First-principles data

| compound | space group | system | method | result | observed |
|---|---|---|---|---|---|
| GaOCl | Pca21 | - | r2SCAN+D4 | volume 19.7 Å³ per atom | - |
| AgZnVO4 | Pc | - | DFT (r2SCAN) | theoretical least direct gap 2.68 eV | - |
| Cs2AgTaS4 | Fddd | - | HSEsol | net magnetic moment 0.00 μB per atom | - |
| RbOH·2H₂O | I4mm | - | DFT (PBEsol) | net magnetic moment 0.00 μB per atom | - |
| Ra₂SrMoO₆ | C2/m | - | DFT (PBEsol) | density 7.61 g/cm³ | - |
| La₂GeBr₂ | P-3m1 | - | r2SCAN+rVV10 | density 5.09 g/cm³; cohesive energy 4.83 eV/atom | - |
| NiMnO₂(OH)₂ | P2₁ | - | r2SCAN+U | largest atomic moment 2.55 μB; magnetisation 0.00 T; lead of parallel spins over the best other order -10 meV per magnetic atom | - |
| Li2FeCrO4 | P2/c | - | DFT (PBE) | formation energy -1.80 eV per atom | - |
| Ca₂MnS₃ | P-3m1 | - | DFT (r2SCAN) | largest atomic moment 4.45 μB; magnetisation 0.00 T; lead of parallel spins over the best other order -3.5 meV per magnetic atom | - |
| KFeS₂ | C2/c | - | DFT (PBE) | volume 25.1 Å³ per atom | volume 24.80 Å³/atom (diffraction) |
| Rb₃NiO₂(O₂)₂ | C2/c | - | r2SCAN+U | volume 20.1 Å³ per atom | - |
| HoNiC2 | Amm2 | - | DFT (r2SCAN) | bulk modulus 174 GPa | - |
| ordered Na₂.₅Li₀.₅Sb₀.₅P₀.₅ | P-6m2 | - | DD-RSH-CAM with spin-orbit coupling | theoretical band gap 1.20 eV | - |
| quadruple perovskite NaCu₃Ru₄O₁₂ | - | - | DFT (PBE) | volume 10.2 Å³ per atom | volume 10.16 Å³/atom (diffraction) |
| K₂B₂S₃O₁₃ | P1 | start: r²SCAN | GW (G₀W₀@r2SCAN) | theoretical band gap 9.72 eV | - |
| CsCoP | P4/nmm | - | DFT (r2SCAN) | density 4.10 g/cm³; cohesive energy 3.41 eV/atom; states at Fermi level 0.447 per eV per atom | - |